DFT results

Formula, Symmetry, Case, Functional, Remark, Result, experiment
tetragonal SrZrPd2 intermetallic, P4/mmm, biaxially strained by -0.5% in the (001) plane, r2SCAN, -, cell parameter a 3.434 angstrom; avg. NN distance rNN 2.949 angstrom; minimum first-shell coordination distance d_min of Zr 2.818 angstrom; largest Zr–ligand distance in the first coordination shell 2.818 angstrom, -
tetragonal chromium(III) phosphide, I41md, -, HSEsol, -, lowest q = 0 optical phonon frequency ν_opt (minus sign if imaginary) 174.8 cm⁻¹, -
rhombohedral TiSiC2, R3m, -, DD-RSH-CAM, -, calculated lowest direct band-gap energy E_dir 2.155 eV, -
orthorhombic Rb2AuCl (rubidium gold chloride), Cmcm, "[010] axis strained by +2.4%, remaining dimensions unchanged", r2SCAN, -, lowest q = 0 optical phonon frequency ν_opt (minus sign if imaginary) 23.90 cm⁻¹, -
AuPbBi, F-43m, -, MACE-MPA-0 (machine-learned potential), -, polycrystalline longitudinal sound velocity 2.364 km s⁻¹; polycrystalline transverse sound velocity 0.914 km s⁻¹; Debye temperature ΘD from the average sound velocity 99.77 K, -
tetragonal WMoGa intermetallic, I4mm, -, PET-OMat-S (machine-learned potential), -, ΔEf 0.03 eV/atom, -
hexagonal TiNiP (titanium nickel phosphide), P-6m2, -, PET-OMat-S (machine-learned potential), -, mean atomic volume 13.2 A^3/atom, -
tetragonal ZnCd3Te4 (zinc cadmium telluride), I-42m, -, r2SCAN, doubtful, in-plane (⊥ c) lattice thermal conductivity at 300 K 4.935 W m-1 K-1, -
trigonal Cu3O (copper oxide), P-31m, -, HISS, doubtful, calculated band gap Eg 0.74 eV, -
AlCl3, R-3, at 3 GPa, rVV10, without LO-TO splitting, highest optical phonon frequency at Γ 433 cm⁻¹, -
Zr3SSe5, P3m1, +2% biaxial strain in the (0001) plane, PET-OMat-S+D3(BJ) (machine-learned potential), -, lowest q = 0 optical phonon frequency ν_opt (minus sign if imaginary) 26.11 cm⁻¹, -
tetragonal BaVNiSb2 (barium vanadium nickel antimonide), I-4m2, -, LDA, doubtful: it includes the strain energy of another functional's geometry, ΔEf -0.39 eV/atom, -
tetragonal InB4PAs4, I-4, -, PBEsol, -, mean atomic volume 15.3 A^3/atom, -
monoclinic aluminum orthoniobate, P21/c, -, r2SCAN, -, calculated band gap Eg 2.24 eV, -
Ca2NF, R-3m, -, PET-MAD-S 1.6 (machine-learned potential), -, mean atomic volume 15.5 A^3/atom, -
trigonal MgHg2Zn3Se6 (magnesium mercury zinc selenide), P3m1, -, r²SCANh, -, calculated band gap Eg 1.21 eV, -
Ba2Ag2In, Immm, -, r²SCAN+SOC, -, mean atomic volume 31.5 A^3/atom, -
cubic calcium difluoride, Fm-3m, uniaxial strain ε = -2% along [110], r²SCAN+D4, without LO-TO splitting, highest optical phonon frequency at Γ 340 cm⁻¹, "unstrained CaF2 (fluorite, Fm-3m): highest zone-centre phonon = 320 cm⁻¹ (Raman spectroscopy)"
trigonal dilithium hexafluorozirconate, -, -, SevenNet-l3i5 (machine-learned potential), -, ΔEf -3.43 eV/atom, -
tetragonal K2MgCdP2 (potassium magnesium cadmium phosphide), P-4m2, -, PET-OMAD-S (machine-learned potential), -, bulk modulus 31 GPa, -
tetragonal cadmium(II) sulfide, P42/mnm, "[110] axis strained by -3.6%, remaining dimensions unchanged", r2SCAN, -, strain-induced change in total energy 7.627 meV per atom; σ_uniaxial (tensile > 0) -2.572 GPa, -
trigonal SiGe4C, P3m1, under an applied pressure of 4.5 GPa, r2SCAN, -, volume change -4.415 %, -
trigonal TaNb2RuN4 (tantalum niobium ruthenium nitride), P3m1, -, PBEsol, -, mean atomic volume 10.6 A^3/atom, -
Zn3CdS4, P-43m, -, r2SCAN, -, mean atomic volume 20.9 A^3/atom, -
GaAl2P2Sb, Imm2, -, PET-OMAD-S (machine-learned potential), -, mean atomic volume 22.9 A^3/atom, -
orthorhombic Al2HfN (aluminum hafnium nitride), Immm, -, PET-OMat-S (machine-learned potential), -, mean atomic volume 14.3 A^3/atom, -
SnB2TiSe6, R-3, -, SevenNet-l3i5 (machine-learned potential), -, C44 11.20 GPa; Poisson's ratio (Voigt–Reuss–Hill average) 0.321; polycrystalline longitudinal sound velocity 3.459 km s⁻¹; polycrystalline transverse sound velocity 1.777 km s⁻¹; Debye temperature ΘD from the average sound velocity 204.2 K, -
tetragonal CoMn3Ni4 intermetallic, P4/mmm, "[110] axis strained by +2.4%, remaining dimensions unchanged", LDA, not the ground state, DOS near EF (about ±0.2 eV) 1.513 states/eV per atom; spin polarization P close to the Fermi level 4.77 %; highest spin moment of any atom 1.679 μ_B, -
tetragonal SrAgLiGe2 (strontium silver lithium germanide), I-4m2, cell parameters taken from SrAgCuGe2, r2SCAN, -, lowest q = 0 optical phonon frequency ν_opt (minus sign if imaginary) 81.96 cm⁻¹, -
β-indium(II) selenide, -, uniaxial strain ε = +0.5% along [11-20], RS-DDH, -, calculated band gap Eg 1.24 eV, "unstrained InSe (P63/mmc): band gap = 1.27 eV (300 K, optical absorption)"
rhombohedral CoNi2Al intermetallic, R-3m, cell parameters taken from CoNi2Cu, PBEsol, -, lowest q = 0 optical phonon frequency ν_opt (minus sign if imaginary) 109.9 cm⁻¹, -
orthorhombic Sr2ZnAsBi, Cmc21, -, PET-OMat-S (machine-learned potential), -, Hill shear modulus 22.55 GPa; VRH Young's modulus 55.11 GPa; Poisson's ratio (Voigt–Reuss–Hill average) 0.222; polycrystalline longitudinal sound velocity 3.392 km s⁻¹; polycrystalline transverse sound velocity 2.028 km s⁻¹; Debye temperature ΘD from the average sound velocity 211.0 K, -